Crystal  Symmetry  System  observed  Method  Remark  Result
Nb6Pt3CuNi2  C2/m  at p = 10 GPa  -  r2SCAN+SOC  -  V/N 14.6 Å3/atom
RbK3Zn2As2H2  Pm  under uniaxial strain of -2.4% in the [001] direction  -  DFT-PBEsol  -  min. optical phonon freq. at Γ (imag. as negative) 47.71 cm⁻¹; direction-averaged optical dielectric constant 6.032; orientationally averaged refractive index in the long-wavelength limit 2.456
LiCuAl2Te4  I-4  -  -  PET-MAD-S 1.6 (machine-learned potential)  -  C44 24.98 GPa; ν (Hill average) 0.305; polycrystalline longitudinal sound velocity 3.728 km/s; S-wave velocity of the polycrystalline material 1.976 km/s; Debye temperature from elastic constants 215.2 K
Ca2LaNbO6  I4/m  -  -  DFT-PBEsol  -  min. optical phonon freq. at Γ (imag. as negative) -200.3 cm⁻¹; direction-averaged optical dielectric constant 4.834; orientationally averaged refractive index in the long-wavelength limit 2.199; birefringence (ne − no) 0.036
TaCo2B2  I4/mmm  -2.25% biaxial strain in the (110) plane, other dimensions held  -  DFT-r2SCAN  -  min. optical phonon freq. at Γ (imag. as negative) 170.6 cm⁻¹
SiC3O8  C2  -  -  DFT-PBEsol  doubtful  directionally averaged hole effective mass (harmonic mean) 2.782 m_e
Ba2AgSbO6  I4/m  -  -  DFT-PBEsol  -  arithmetic mean of the Voigt and Reuss shear moduli 38.58 GPa; VRH-averaged elastic modulus E 103.7 GPa; C11 206.6 GPa; C12 88.48 GPa; C13 81.97 GPa
CaPdZnGa  R3m  -  -  DFT-r2SCAN  -  DOS within ~0.2 eV of EF 0.468 states/eV per atom; avg. Fermi velocity vF 6.374 10⁵ m/s; direction-averaged Drude plasma frequency 5.735 eV; Drude plasma frequency for light polarized in the basal plane 6.638 eV; unscreened plasma frequency along c 3.246 eV; directionally averaged resistivity–mean free path product 12.18 10⁻¹⁶ Ω m²
GeSi7  Cmm2  -  -  DFT (LDA)  doubtful: the gap is so narrow that the bands may be crossed or inverted  computed lowest direct bandgap 0.276 eV
CuBC4N4  P-43m  -  -  DFT-r2SCAN  -  V/N 15.6 Å3/atom
δ-AuSn  -  -  volume = 22.35 Å³/atom (diffraction)  PBEsol+SOC  -  V/N 22.3 Å3/atom
Cs3Au2I  Immm  -  -  DFT-r2SCAN  doubtful  directionally averaged hole effective mass (harmonic mean) 1.265 m_e
ScAlCO  P63mc  under uniaxial strain of +1.6% in the [1-100] direction  -  DFT-r2SCAN  -  computed band gap 1.47 eV
Zr2S  P-3m1  -  -  r2SCAN+SOC  -  DOS within ~0.2 eV of EF 0.349 states/eV per atom; avg. Fermi velocity vF 3.782 10⁵ m/s
L12 VPd3  -  -  -  DFT-PBEsol  -  magnetic moment per atom 0.30 μB per atom
MoNb4N5  P-6m2  -  -  WC  -  DOS within ~0.2 eV of EF 0.238 states/eV per atom